First-principles data

Q: What does rev-vdW-DF2 give for Fe2YSi2 (I4/mmm)?
A: The electronic density of states near the Fermi level (within about 0.2 eV) is 0.896 states/eV per atom.

Task: estimate the GGA-PBE result for rhombohedral Hf2ZrS6 (R-3, No. 148) (+2.25% isotropic strain within the (0001) plane).
Answer: harmonic average of the effective mass of holes over crystal directions 0.696 mₑ

Task: estimate the GGA-PBEsol result for rhombohedral Sn3Si7 (R3m, No. 160) (uniaxial strain ε = +1% along [11-20]).
Answer: average strain perpendicular to the loading direction -0.268 %

As measured, LiGaSe2 (Pna21) has a volume of 22.98 Å³/atom (diffraction).
Task: estimate the GGA-PBE result for monoclinic LiGaSe2 (Cm, No. 8).
Answer: volume 24 Å^3/atom